Q: What does PBE give for a two-dimensional (2D) nanosheet of AlGa5Se6 (under an in-plane biaxial strain of +0.75%) (remark: without LO-TO splitting)?
A: The highest Γ-point phonon frequency is 377 cm-1.

Task: estimate the PBE result for zinc-blende ZnSe (F-43m) (+2% biaxial strain in the (111) plane) (remark: without LO-TO splitting).
Answer: highest Γ-point phonon frequency 192 cm-1
When unstrained ZnSe (zinc blende, F-43m) is measured, the highest zone-centre phonon is 205 cm⁻¹ (powder, 300 K, Raman scattering).

Task: estimate the PET-OMat-S+D3(BJ) (machine-learned potential) result for ordered GaSbS1.5Te1.5 (Cm, monoclinic) (remark: without LO-TO splitting).
Answer: highest Γ-point phonon frequency 324 cm-1

Task: estimate the SevenNet-0 (machine-learned potential) result for Mg2CdCaO4 (Cm, monoclinic) (remark: without LO-TO splitting).
Answer: highest Γ-point phonon frequency 509 cm-1